Simulation summary

Compound, Symmetry, Case, Method, Remark, Result, measured
Li3Ag, Fm-3m, "neutral Li-on-Ag antisite, 32-atom cell, Ag-rich", MACE-MPA-0 (machine-learned potential), -, ΔEf 0.9 eV, -
BiSbSe₃(100) surface, Pnma, 11.6 Å thin film, HSE06@PBE, "doubtful: the k-points may have missed a band edge, or a crossing of bands", calculated electronic band gap 1.5 eV, -
hexagonal MoP, -, -, rev-vdW-DF2, -, density of electronic states g(E) within roughly 0.2 eV on either side of the Fermi level 0.383 states/eV per atom; mean Fermi velocity ⟨vF⟩ 6.284 10⁵ m/s, -
Zr₂BC(101̄0) surface, R3̄m, 5.8 Å thin film, DFT-PBE, -, work function Φ 3.7 eV, -
In₃GaAlN₅, R3m, "Vac_{N}× (site 3 of 5), 30-atom host supercell", DFT-PBE, -, mean outward displacement of first-shell atoms from the defect site 0.141 angstrom; largest atomic shift in the host crystal 0.261 angstrom, -
FeB₄, Pnnm, -, DFT-PBE, -, E_f -0.2 eV/atom, -
Ag2Se, Cmcm, "(010) surface, 3.9 Å film", DFT-PBEsol, -, average nearest-neighbor distance 2.486 angstrom; film thickness (nucleus to nucleus) 3.350 angstrom; minimum interatomic distance 2.472 angstrom, -
MgZn₄O₅(100) surface, C2/m, 8.7 Å thin film, HSEsol, -, calculated Eg^dir 0.842 eV, "Zn0.8Mg0.2O (alloy, Fm-3m): smallest direct gap 4.73 eV (film, abstract says band gap)"